Calculated properties

formula & space group & theory & remark & result & lab value \\
\hline
BiVO$_{2}$(SeO$_{3}$)$_{2}$ & P2$_{1}$/c & PBE+U & it relaxed far from the starting structure & volume per atom 15.1 Å³/atom & volume = 13.71 Å³/atom (293 K, diffraction) \\
cubic lutetium(III) oxide & - & rev-vdW-DF2 & - & unit cell dimension a 10.361 angstrom & a = 10.39 Å (D5_3 (bixbyite type), diffraction) \\
rhenium tetraboride & P6$_{3}$/mmc & HSE06 & - & volume per atom 7.9 Å³/atom & - \\
monoclinic KYbW & - & r2SCAN+rVV10 & - & formation enthalpy -2.72 eV atom⁻¹ & - \\